Cd$_{3}$Y$_{2}$Al$_{3}$ [P$\bar{6}$m2] / PET-OMat-S (machine-learned potential) (remark: without LO-TO splitting) / maximum zone-center phonon frequency (no LO-TO splitting): 261 cm⁻¹
Ta$_{3}$NbO$_{10}$ [Pm], under 20 GPa pressure / PBE / direction-averaged hole mass m$_{h}$ (harmonic mean): 1.771 m_e
Hf$_{3}$ZrNb$_{2}$N$_{6}$ [P3m1] / PBE / N(E) within ~0.4 eV of E$_{F}$: 0.389 states/eV per atom
SnGeO4 [Cmmm], +3% biaxial strain in the (010) plane, other dimensions held / PBE / min. optical phonon freq. at Γ (imag. as negative): 137.1 cm⁻¹
Pd$_{2}$Ni$_{3}$Si$_{3}$As$_{6}$ [I$\bar{4}$3m] / PBE / highest spin magnetic moment among all atomic sites: 0.000 Bohr magnetons
moissanite-6H (silicon carbide), (11$\bar{2}$0) biaxial strain, ε = +2.4% / PBEsol / volume per atom: 11 Å3/atom [measured: unstrained SiC (6-layer polytype, P63mc): volume = 10.36 Å³/atom (diffraction)]
zinc-blende cadmium selenide [F$\bar{4}$3m], -1.5% uniaxial deformation along [001] / B3LYP / calculated min. direct gap: 1.519 eV [measured: unstrained CdSe (sphalerite, F-43m): band gap = 1.7 eV (300 K, direct)]
LiGaMo2O8 [P-1], -3.6% biaxial strain in the (010) plane / r2SCAN / volume per atom: 12 Å3/atom [measured: unstrained LiGaMo2O8 (P-1): volume = 12.93 Å³/atom (293 K, diffraction)]
SnGe$_{2}$O$_{6}$ [C222], under 8 GPa pressure / HSE06 / calculated min. direct gap: 3.657 eV
Eu$_{2}$Co$_{2}$In [P4/mbm] / PBE+U / highest spin magnetic moment among all atomic sites: 6.790 Bohr magnetons
In3GaAl2N6 [P3m1], P3m1 order with 12% unlike pairs / SCAN (remark: doubtful: it includes the strain energy of another functional's geometry) / energy per atom referenced to the P3m1-ordered phase with 25% unlike pairs: -2.346 meV atom⁻¹
CsKFe$_{4}$As$_{4}$ [Cmmm] / WC / magnetic moment per atom: 0.3 μ_B/atom
Ta$_{2}$Nb$_{3}$C$_{5}$ [R$\bar{3}$m], (0001) biaxial strain, ε = +0.5% / PBE / ε$_{zz}$ (z normal to the (0001) plane): -0.354 %
WMoO4 [P-421m], on the lattice of WHfO4 / PBE / mean NN distance: 2.019 angstrom / mean bond length between the Mo site and its 6 nearest neighbours: 2.127 angstrom
PtCo$_{3}$Ge$_{2}$Si$_{2}$ [Pm], -2% uniaxial deformation along [001] / r2SCAN / longest Co bond length in the first coordination shell: 2.877 angstrom / average lateral strain: 0.697 %
indium phosphide [P$\bar{6}$m2] / PET-OMAD-S (machine-learned potential) / G$_{VRH}$: 22.96 GPa / aggregate Young's modulus Y (VRH): 62.11 GPa / energy relative to wurtzite: 337.3 meV atom⁻¹ [measured: InP (F-43m): Young's modulus = 89 GPa; InP (zincblende, F-43m): shear modulus = 36.5 GPa (isotropic polycrystal average)]
TiTaCN [R3m] / PW91 / volume per atom: 11 Å3/atom
YScSi2O7 [C2] / r2SCAN / min. optical phonon freq. at Γ (imag. as negative): 124.8 cm⁻¹ / mean high-frequency relative permittivity: 3.217 / n$_{∞}$ (orientational average): 1.794
MoNbN$_{2}$ [P$\bar{6}$m2] / SevenNet-l3i5 (machine-learned potential) / G$_{VRH}$: 84.11 GPa / aggregate Young's modulus Y (VRH): 232.0 GPa / C$_{11}$: 392.0 GPa / C$_{12}$: 281.1 GPa / C$_{13}$: 242.6 GPa / C$_{33}$: 605.2 GPa
LaYAlScO$_{6}$ [R3] / PW91 (remark: without LO-TO splitting) / maximum zone-center phonon frequency (no LO-TO splitting): 592 cm⁻¹
tellurium tetrafluoride [P2$_{1}$2$_{1}$2$_{1}$] / PBE+D3(BJ) / volume per atom: 16 Å3/atom [measured: volume = 16.07 Å³/atom (diffraction)]
Ni$_{2}$Pt$_{2}$GeSi$_{3}$ [Pm] / PBE / formation energy from the elements: -0.5 eV per atom
Hf2SrBaO6 [#123] / RPBE / conduction-band effective mass: 0.48 m_e
InGaS$_{2}$ [R3m], (0001) biaxial strain, ε = +1% / PBE+D3(BJ) / lattice parameter a: 3.760 angstrom / unit cell dimension c: 23.47 angstrom / density: 4.311 g/cm^3 / mean NN distance: 2.451 angstrom / shortest Ga–X distance (X in the first shell): 2.394 angstrom / longest Ga bond length in the first coordination shell: 2.627 angstrom